Compound	Symmetry	Case	Theory	Remark	Result	experiment
Ba3O8V2	C2/m	-	HSE06+BSE	-	ground-state direct-exciton binding energy 1.949 eV; first bright exciton energy E_X 4.155 eV; n_BSE(589 nm) 2.010	-
TaCrNb2C4	C2/m	-	MS1	doubtful: it includes the strain energy of another functional's geometry	formation energy per atom -0.3 eV/atom	-
MoSeTe	P3m1	-	PBEsol+DMFT	-	largest paramagnetic-state d-shell local moment at long times 0.115 Bohr magnetons; maximum equal-time d-shell moment 1.821 Bohr magnetons; mass enhancement m*/m 1.144	-
Cs2KMg2Te4Tl	Cm	-	PBEsol	doubtful	electron effective mass 0.40 m0	-
CuGaHg2SSe3	Cm	Cm atomic arrangement with 67% mixed pairs	MACE-MPA-0 (machine-learned potential)	-	volume per atom 26 Å³ per atom	-
CoCuMn2Se4	P-42m	-	r2SCAN	doubtful: it relaxed to a cell whose proportions differ from the given one's by over 8%	formation energy per atom -0.5 eV/atom	-
Sr2CN2H2	P-3m1	-	r2SCAN	-	electron effective mass 0.87 m0	-
Ge3RhRu2Sc3	Amm2	-	AM05	doubtful: it includes the strain energy of another functional's geometry	formation energy per atom -0.9 eV/atom	-
ZnO	P3m1	+1.2% uniaxial strain along [11-20]	DD-RSH-CAM	-	theoretical direct gap E_g,dir 3.220 eV; median energy of optical excitations 11.31 eV	unstrained ZnO (wurtzite, P63mc): band gap = 3.37 eV
L12 TiPt3	Pm-3m	-	OFR2	-	formation energy per atom -0.9 eV/atom	-
ScIrFeB2	I-4m2	-	MACE-MPA-0 (machine-learned potential)	-	C44 95.01 GPa; Poisson's ratio (Voigt–Reuss–Hill average) 0.303; polycrystalline longitudinal sound velocity 5.534 km s⁻¹; polycrystalline transverse sound velocity 2.944 km s⁻¹; Debye temperature from elastic constants 435.6 K	-
Kr	Fm-3m	-	HSE06+BSE	-	ground-state direct-exciton binding energy 2.010 eV; first bright exciton energy E_X 6.640 eV; n_BSE(589 nm) 1.480	Kr (fcc, Fm-3m): exciton binding energy = 1.53 eV (Wannier series Rydberg from n>1 states; n=1 exciton deviates, exciton series spectra); Kr (solid, Fm-3m): refractive index = 1.346 (at 546.1 nm, solid at the triple point)
LaNPb	P4/nmm	-	SevenNet-0 (machine-learned potential)	-	C44 3.92 GPa; Poisson's ratio (Voigt–Reuss–Hill average) 0.339; polycrystalline longitudinal sound velocity 2.146 km s⁻¹; polycrystalline transverse sound velocity 1.060 km s⁻¹; Debye temperature from elastic constants 116.7 K	-
Sn4TeS7	P3m1	-1.5% biaxial strain in the (0001) plane	GW (G₀W₀@r2SCAN)	-	theoretical electronic band gap 1.6 eV	-
C20H20S2	P-1	at a pressure of 1 GPa	rVV10	doubtful	reciprocal of the direction-averaged inverse hole effective mass 2.321 m0	-
Ge2N3P	P21	-	DD-RSH-CAM	-	theoretical electronic band gap 1.9 eV	-
CuSSeTl	P-4	-	SCAN+rVV10	doubtful: it includes the strain energy of another functional's geometry	formation energy per atom -0.3 eV/atom	-
AlClSe	Pmmn	-	HSE06+D3	-	theoretical electronic band gap 2.1 eV	-
CrPb4S2Te3	I4mm	-	PET-OMat-S (machine-learned potential)	-	wavenumber of the lowest-lying optical phonon at the Brillouin zone centre (negative if imaginary) -46.69 1/cm	-
Fe2InSi	P4/mmm	spins antiparallel between neighbouring (110) planes	vdW-DF-cx	doubtful: it includes the strain energy of another functional's geometry	ΔE relative to the FM-initialized calculation 19.87 meV per Fe atom	-
NbRu4VZn2	P4/mmm	+1% [110] uniaxial strain	PET-OMAD-S (machine-learned potential)	-	E_strain 1.248 meV per atom; uniaxial tensile stress (negative in compression) 2.956 GPa	-
C6HF2N3O6	C2	-	r2SCAN+D3(BJ)	doubtful	reciprocal of the direction-averaged inverse hole effective mass 3.721 m0	-
HgMg7S6Se2	P3m1	-	PBEsol+D3(BJ)	doubtful: it includes the strain energy of another functional's geometry	formation energy per atom -1.3 eV/atom	-
BrCl3Cs3Cu2I	I-4m2	-	r2SCAN+D4	-	theoretical electronic band gap 1.2 eV	-
C10H6O6	C2/c	at a pressure of 4.5 GPa	DD-PBE0	-	theoretical direct gap E_g,dir 3.906 eV	-
Al2Cu4InS4ScSe4	C2	(100) biaxial strain, ε = -2%	HSE06	-	theoretical direct gap E_g,dir 2.029 eV	-
AlIn5N3Sb3	P3m1	-	HSE06	-	theoretical electronic band gap 0.0 eV	-
Pt3Te2	R32	-	TPSS	-	N(E) within ~0.2 eV of E_F 0.313 states/eV per atom	-
CMgZr3	Pm-3m	-	PBEsol	-	formation energy per atom -0.4 eV/atom	-
CsO3RbSn2	R-3m	-	HSE06	-	lattice constant a 6.155 angstrom; lattice parameter c 16.31 angstrom; mass per unit volume 4.690 g cm⁻³; average nearest-neighbour interatomic distance 2.368 angstrom; smallest first-neighbour distance of oxygen 2.050 angstrom; maximum distance from O to its first-shell neighbors 2.050 angstrom	-
ClO3RbU	P21/m	-	PET-OMat-S (machine-learned potential)	-	volume per atom 22 Å³ per atom	volume = 20.88 Å³/atom (296 K, diffraction)
Cu4BeZnGe2Se6Te2	Pm	-1.6% biaxial strain in the (001) plane	r2SCAN	-	lattice constant a 6.834 angstrom; cell length b 7.750 angstrom; lattice parameter c 7.015 angstrom; mass per unit volume 5.710 g cm⁻³; average nearest-neighbour interatomic distance 2.376 angstrom; smallest first-neighbour distance of copper 2.372 angstrom	-